DFT results

At the DFT-r2SCAN level, Nb3TiC2N2 (I4/mmm, No. 139) shows a density of electronic states g(E) within roughly 0.2 eV on either side of the Fermi level of 0.393 states/eV per atom.
According to DFT-r2SCAN, PbMgCs2Te4 (I-42m, No. 121) has a mass density of 5.126 g/cm³, a mean nearest-neighbour distance of 3.096 Å, a unit cell dimension a of 9.288 Å, a lattice parameter c of 7.569 Å and a mean Pb-site bond distance (CN = 4) of 2.872 Å.
At the DFT-PBEsol level, ordered AlP0.8Sb0.2 (R3m, No. 160) (using the Al5As4Sb cell parameters) shows a calculated minimum direct band gap of 0.505 eV.
At the PET-OMAD-S (machine-learned potential) level, ordered Ga0.25Al0.75N (Amm2, No. 38) shows a V/N of 10.7 Å3/atom.
At the HSEsol+SOC level, CoSn2 (I4/mcm) shows a density of electronic states g(E) within roughly 0.2 eV on either side of the Fermi level of 0.309 states/eV per atom.
At the DFT (LDA) level, Sn2Al3RhLa3 (P-62m, No. 189) shows a V/N of 23.4 Å3/atom.
According to DFT-r2SCAN, WAlYO6 (P312, No. 149) has a lowest zone-centre optic mode frequency (negative when imaginary) of 126.5 cm^-1, a mean κ_lat (T = 300 K) of 7.006 W/mK, a κL (⊥ c, 300 K) of 7.409 W/mK, a c-axis phonon thermal conductivity κph at T = 300 K of 6.200 W/mK and a mean phonon thermal conductivity κph at 300 K, excluding phonon-isotope scattering of 7.022 W/mK.
At the DFT-HSE06 level, MoCrV10 (C2/m, No. 12) (remark: doubtful: it relaxed to a cell whose proportions differ from the given one's by over 8%) shows a V/N of 13.1 Å3/atom.
According to B1WC, Sr2TeI2 (P-3m1, No. 164) (under biaxial strain of -1% in the (0001) plane) has a calculated minimum direct band gap of 4.087 eV.
At the DFT-PBEsol level, Li2CrOCl5 (Cm) shows an incompressibility of 18 GPa.
At the DFT (LDA) level, Sn5Sr (P6/mmm, No. 191) (using the SrIn5 cell parameters) shows a calculated band gap of 0.00 eV.
According to DFT-PBEsol, AlInNa2Se4 (I-4, No. 82) has an elastic stiffness c13 of 25.06 GPa, an elastic stiffness c33 of 21.79 GPa, an elastic stiffness c44 of 14.47 GPa, a Voigt-Reuss-Hill Poisson ratio ν_VRH of 0.362, a polycrystalline longitudinal sound velocity of 3.129 km/s and a speed of sound (shear waves, polycrystal) of 1.453 km/s.
According to sX-LDA, alpha-oxygen (O) (pressurized to 3 GPa) has a calculated band gap of 5.67 eV.
According to DFT-HSE06, PbB2HfO6 (R-3) has a lowest zone-centre optic mode frequency (negative when imaginary) of 67.01 cm^-1.
According to r2SCAN+rVV10, Au2Ti (P4/nmm, No. 129) has a V/N of 17.0 Å3/atom. In the lab, Au2Ti (I4/mmm) shows a volume of 16.74 Å³/atom (diffraction).
According to DFT-HSE06, NiAuCo (I4mm, No. 107) (remark: doubtful: the cell isn't fully relaxed; without LO-TO splitting) has an ω_max(Γ) of 223 cm^-1.